Calculated properties

compound	symmetry	case	observed	theory	remark	result
GeP (germanium monophosphide)	#160	atomically thin sheet, 2 layers	bulk GeP (C2/m): band gap 0.9 eV	HSE06+D3(BJ)	-	theoretical Eg (direct) 2.542 eV
Rh8Co	I4/mmm	(001) surface, 3.7 Å film	-	DFT (r2SCAN)	not the ground state	electronic DOS in a window of about ±0.2 eV centered on the Fermi energy 1.311 states/eV per atom; spin polarization P close to the Fermi level -15.80 %; largest local spin magnetic moment μ_spin 2.244 Bohr magnetons
Fe10GaSn5	#71	-	-	DFT-PBEsol	-	theoretical band-gap energy 0.00 eV
Co3Cu4	#44	-	-	BLYP	-	electronic DOS in a window of about ±0.2 eV centered on the Fermi energy 0.915 states/eV per atom; spin polarization P close to the Fermi level -63.38 %; largest local spin magnetic moment μ_spin 1.581 Bohr magnetons
Ni3AuInBi	#156	Pb_In center, 1 in 6	-	r2SCAN-L	-	electronic DOS in a window of about ±0.4 eV centered on the Fermi energy 0.557 states/eV per atom
Cd5Hg3Te8	#81	-	-	DFT-PBEsol	-	stiffness matrix element C33 52.39 GPa; stiffness matrix element C44 19.50 GPa; ν (Hill average) 0.350
Ta2Mn3Si	P63/mmc	(10-10) surface, 4.2 Å film	-	PET-OMat-S (machine-learned potential)	-	surface energy 2.94 J/m²
Zr4V4RuNi3	#38	H_i^{0} center, 36-atom cell	-	HISS	-	electronic DOS in a window of about ±0.4 eV centered on the Fermi energy 0.676 states/eV per atom
LaIn2BiSe4	#10	V_In^{0} center (site 2 of 2), 32-atom cell, from the pure elements	-	DFT (r2SCAN)	-	defect formation energy 0.60 eV
CrFeIr2	Pmm2	-	-	rev-vdW-DF2	-	electronic DOS in a window of about ±0.4 eV centered on the Fermi energy 0.967 states/eV per atom
Nb2PtGa3	#194	(10-10) surface, 4.5 Å film	-	hybrid DFT (HSE06)	-	theoretical band-gap energy 0.00 eV
Mg2Ti4CN	#164	B_C center, 1 in 4	-	hybrid DFT (HSE06)	-	electronic DOS in a window of about ±0.4 eV centered on the Fermi energy 0.463 states/eV per atom